How well do first-principles methods describe C8H10O5 (P21)?

Volume
- experiment: 8.77 Å³/atom (123 K, diffraction)
- calculated, r²SCAN+rVV10: 8.24 Å³/atom